## SrYAgSe3 (Cmcm), +1.5% biaxial strain in the (100) plane, other dimensions held
r2SCAN meta-GGA results
mean nearest-neighbour distance: 2.756 Å
smallest first-neighbour distance of yttrium: 2.917 Å
longest center-to-vertex distance in the Y coordination polyhedron: 2.991 Å

## BeTe (F-43m), +1.6% biaxial strain in the (111) plane
CHGNet 0.3.0+D3(BJ) (machine-learned potential) results
energy relative to the unstrained structure: 4.990 meV per atom
mean biaxial stress (tension positive): 2.141 GPa

## Sn2GeC5 (Imm2)
r2SCAN meta-GGA results
formation energy: 1.00 eV per atom

## Hf2ZrFe4Ge4 (Immm, No. 71)
MACE-MPA-0 (machine-learned potential) results
lowest q = 0 optical phonon frequency ν_opt (minus sign if imaginary): 45.98 cm⁻¹

## CoAgCuAl5 (P3m1)
r2SCAN meta-GGA results
formation energy: -0.15 eV per atom

## FeRh4CuGa2 (P4/mmm)
AM05 results
remark: doubtful: it includes the strain energy of another functional's geometry
formation energy: -0.42 eV per atom

## Pb3Hg5Te8 (P3m1, No. 156)
r2SCAN meta-GGA results
formation energy: -0.22 eV per atom

## Y2OsPt3Si4 (P-4m2, No. 115), (001) biaxial strain, ε∥ = +2.4%, ε⊥ = 0
r2SCAN-L results
average DOS within approximately ±0.2 eV of the Fermi level: 0.310 states/eV per atom

## Nb2O5 (Pmma), -1% biaxial strain in the (001) plane
MACE-MPA-0 (machine-learned potential) results
mean atomic volume: 13.0 A^3/atom
lab value: unstrained Nb2O5 (C2/c): volume = 11.91 Å³/atom (diffraction)

## Rh2O3(II)-type iron sesquioxide (Pbcn, No. 60), ε_biax = -0.75% in the (100) plane
r2SCAN meta-GGA results
computed VBM–CBM gap: 0.26 eV
lab value: unstrained Fe2O3 (α, R-3c): band gap = 2.2 eV (pure)

## Sr2Ir (I4/mcm, No. 140)
DFT-LDA results
average DOS within approximately ±0.2 eV of the Fermi level: 0.498 states/eV per atom
Voigt–Reuss–Hill shear modulus: 23.55 GPa
Young's modulus (Voigt–Reuss–Hill average): 61.07 GPa
energy difference ΔE with respect to the Fm-3m phase: -19.03 meV per atom
Voigt-Reuss-Hill Poisson ratio ν_VRH: 0.297
longitudinal sound speed in the polycrystalline material: 3.316 km/s

## BaMgZn2 (R3m)
r2SCAN+SOC results
mean atomic volume: 27.5 A^3/atom

## Mg5S2SeTe2 (C2/m, No. 12)
r2SCAN meta-GGA results
mean atomic volume: 21.6 A^3/atom

## RuAl2 (Fddd, No. 70), ε_biax = -1% in the (001) plane
r2SCAN meta-GGA results
energy relative to the unstrained structure: 3.440 meV per atom
mean biaxial stress (tension positive): -4.110 GPa

## V5Se2 (I4/mmm)
r2SCAN+SOC results
average DOS within approximately ±0.2 eV of the Fermi level: 0.863 states/eV per atom

## AgCu4NiAl2 (Pm), on the lattice of AgCu4NiSn2
DFT-LDA results
computed VBM–CBM gap: 0.00 eV

## TaCo (P4/mmm), on the lattice of TaPd
OFR2 results
average DOS within approximately ±0.2 eV of the Fermi level: 1.292 states/eV per atom
mean Fermi velocity ⟨vF⟩: 3.904 10⁵ m/s
maximum local spin moment: 0.005 Bohr magnetons

## TiTaMo4 (Cmmm, No. 65)
PET-OMat-S (machine-learned potential) results
remark: without LO-TO splitting
highest phonon wavenumber at q = 0 (without LO–TO splitting): 261 cm⁻¹

## Ba2Pt2Au2BiAsSb2 (Pm, No. 6)
DFT (PBEsol) results
average DOS within approximately ±0.2 eV of the Fermi level: 0.340 states/eV per atom

## InSb (indium(III) antimonide) (R3m, No. 160), same cell size and shape as BiSb
PET-MAD-S 1.6 (machine-learned potential) results
C44: 9.25 GPa
Voigt-Reuss-Hill Poisson ratio ν_VRH: 0.279
longitudinal sound speed in the polycrystalline material: 2.339 km/s
transverse wave speed cT in a polycrystalline solid: 1.295 km/s
ΘD (elastic): 132.1 K
lab value: unstrained InSb (F-43m): longitudinal speed of sound = 3.4 km/s, transverse speed of sound = 1.91 km/s (293 K), Debye temperature = 200 K (calorimetric, limit at 0 K); unstrained InSb (sphalerite, F-43m): Poisson's ratio = 0.27

## VF3 (vanadium trifluoride) (Pm-3m, No. 221), collinear uudd ordering
DFT-LDA results
average DOS within approximately ±0.4 eV of the Fermi level: 0.636 states/eV per atom
maximum local spin moment: 1.429 Bohr magnetons
energy with respect to the calculation started from parallel spins: 7.373 meV per V atom

## Mn2SeTe (P3m1, No. 156)
HISS results
remark: not the ground state
C44: 12.84 GPa
maximum local spin moment: 4.702 Bohr magnetons
Voigt-Reuss-Hill Poisson ratio ν_VRH: 0.360
longitudinal sound speed in the polycrystalline material: 3.874 km/s
transverse wave speed cT in a polycrystalline solid: 1.811 km/s
ΘD (elastic): 196.1 K

## Fr3NaBrCl3 (Amm2, No. 38)
DD-r2SCANH results
photon energy at which the absorption coefficient reaches 10 μm⁻¹: 7.757 eV
reflectance at 589 nm: 4.617 %
real part of the complex refractive index at 589 nm: 1.547
imaginary part of the refractive index at 589 nm: 0.000
real part of the complex refractive index at 193 nm: 1.720
imaginary part of the refractive index at 193 nm: 0.000

## Ta5W4Co (P4/mmm, No. 123)
HSE06 hybrid DFT results
average DOS within approximately ±0.2 eV of the Fermi level: 0.504 states/eV per atom